{"compound": "monoclinic AlAu2Cd", "space_group": "Cm", "method": "PET-OMAD-S (machine-learned potential)", "remark": "without LO-TO splitting", "top optical phonon [cm-1]": 229}
{"compound": "tetragonal BiCu2LiS4", "space_group": "I-42m", "system": "-0.75% (001) biaxial strain", "method": "PET-MAD-S 1.6 (machine-learned potential)", "remark": "without LO-TO splitting", "top optical phonon [cm-1]": 395}
{"compound": "orthorhombic InCuSTe", "space_group": "I212121", "method": "DFT-r2SCAN", "remark": "without LO-TO splitting", "top optical phonon [cm-1]": 274}
{"compound": "monoclinic Hf2TeSe4S2", "space_group": "C2", "method": "rVV10", "remark": "without LO-TO splitting", "top optical phonon [cm-1]": 277}
{"compound": "monoclinic ordered PtS1.5Se0.5", "space_group": "Pm", "method": "r2SCAN+rVV10", "remark": "without LO-TO splitting", "top optical phonon [cm-1]": 344}
{"compound": "tetragonal Pt5TiP", "space_group": "P4/mmm", "system": "sheared by +0.75% between the [110] and [001] axes", "method": "DFT-PBEsol", "remark": "without LO-TO splitting", "top optical phonon [cm-1]": 355}
{"compound": "tetragonal Sn3CuBa", "space_group": "I4mm", "system": "(100) plane strained biaxially by +1%, remaining dimensions unchanged", "method": "MACE-MPA-0 (machine-learned potential)", "remark": "without LO-TO splitting", "top optical phonon [cm-1]": 154}
{"compound": "trigonal MoZrSe3Te", "space_group": "P3m1", "system": "sheared by +4.5% between the [1-100] and [0001] axes", "method": "rVV10", "remark": "without LO-TO splitting", "top optical phonon [cm-1]": 277}
{"compound": "cubic TaCs3S4", "space_group": "I-43m", "system": "cell parameters taken from Tl3TaS4", "method": "DFT-r2SCAN", "remark": "without LO-TO splitting", "top optical phonon [cm-1]": 433}
{"compound": "LaAs2O4Br", "space_group": "P4/mmm", "method": "DFT-HSE06", "remark": "without LO-TO splitting", "top optical phonon [cm-1]": 555}
{"compound": "orthorhombic BiScOS2", "space_group": "Ima2", "method": "DFT-r2SCAN", "remark": "without LO-TO splitting", "top optical phonon [cm-1]": 550}
{"compound": "orthorhombic ordered BaZn0.5Cd1.5Ge2", "space_group": "C222", "system": "cell parameters taken from Ba2MgCd3Ge4", "method": "PET-MAD-S 1.6 (machine-learned potential)", "remark": "without LO-TO splitting", "top optical phonon [cm-1]": 180}
{"compound": "tetragonal ordered AlP0.25As0.75", "space_group": "P-4m2", "system": "+3% (001) biaxial strain", "method": "DFT-r2SCAN", "remark": "without LO-TO splitting", "top optical phonon [cm-1]": 415}
{"compound": "orthorhombic ZnAu2SiS4", "space_group": "Pmn21", "system": "-2.4% (001) biaxial strain", "method": "DFT-r2SCAN", "remark": "without LO-TO splitting", "top optical phonon [cm-1]": 521}
{"compound": "orthorhombic VSrNO2", "space_group": "Ima2", "system": "cell parameters taken from SrNbNO2", "method": "PET-OMAD-S (machine-learned potential)", "remark": "without LO-TO splitting", "top optical phonon [cm-1]": 896}
{"compound": "RuO4", "space_group": "C2/c", "method": "rVV10", "remark": "without LO-TO splitting", "top optical phonon [cm-1]": 933}
{"compound": "Ta2W3Mn", "space_group": "R-3m", "system": "on the lattice of Ta2V3Mn", "method": "MACE-MPA-0 (machine-learned potential)", "remark": "without LO-TO splitting", "top optical phonon [cm-1]": 331}
{"compound": "rhombohedral MnSrF6", "space_group": "R-3m", "method": "N12", "remark": "without LO-TO splitting", "top optical phonon [cm-1]": 622}
{"compound": "GeBi2Se4", "space_group": "R-3m", "system": "at 0.5 GPa", "method": "GFN1-xTB (tight binding)", "remark": "without LO-TO splitting", "top optical phonon [cm-1]": 213}
{"compound": "tetragonal Cu3Ag2Ta", "space_group": "P4mm", "method": "MACE-MPA-0 (machine-learned potential)", "remark": "without LO-TO splitting", "top optical phonon [cm-1]": 198}
{"compound": "tetragonal AcCsF4", "space_group": "P4/mmm", "system": "uniaxial strain ε = +3% along [001]", "method": "DFT-r2SCAN", "remark": "without LO-TO splitting", "top optical phonon [cm-1]": 343}
{"compound": "rhombohedral PtFeF6", "space_group": "R-3", "method": "DFT-r2SCAN", "remark": "without LO-TO splitting", "top optical phonon [cm-1]": 514}
{"compound": "triclinic ZrNa2Cs2S3Se", "space_group": "P1", "method": "DFT-PBEsol", "remark": "without LO-TO splitting", "top optical phonon [cm-1]": 383}
{"compound": "CsAgF6", "space_group": "R-3m", "system": "at 1.5 GPa", "method": "DFT-PBEsol", "remark": "without LO-TO splitting", "top optical phonon [cm-1]": 625}
{"compound": "hexagonal Al2Y", "space_group": "P6/mmm", "method": "DFT-HSE06", "remark": "without LO-TO splitting", "top optical phonon [cm-1]": 366}
{"compound": "trigonal InNaTe2", "space_group": "P-3m1", "method": "DFT-PBEsol", "remark": "without LO-TO splitting", "top optical phonon [cm-1]": 175}
{"compound": "MgHg2ZnTe4", "space_group": "P3m1", "system": "+2.25% shear strain between [11-20] and [0001]", "method": "DFT-HSE06", "remark": "without LO-TO splitting", "top optical phonon [cm-1]": 261}
{"compound": "BaSrH3I", "space_group": "C2/m", "method": "DFT-PBEsol", "remark": "without LO-TO splitting", "top optical phonon [cm-1]": 959}
{"compound": "C15 Ru2La", "space_group": "Fd-3m", "method": "SevenNet-0 (machine-learned potential)", "remark": "without LO-TO splitting", "top optical phonon [cm-1]": 137}
{"compound": "orthorhombic ordered Al0.5In0.5OCl", "space_group": "Pmm2", "method": "DFT (LDA)", "remark": "without LO-TO splitting", "top optical phonon [cm-1]": 737}
{"compound": "tetragonal Zn2AgMg3", "space_group": "P4/mmm", "method": "DFT-PBEsol", "remark": "without LO-TO splitting", "top optical phonon [cm-1]": 247}
{"compound": "zinc-blende InP", "method": "DFT (LDA)", "remark": "without LO-TO splitting", "top optical phonon [cm-1]": 307, "lab value": "highest zone-centre phonon = 308.2 cm⁻¹ (zincblende, 4.2 K, quoted from earlier work)"}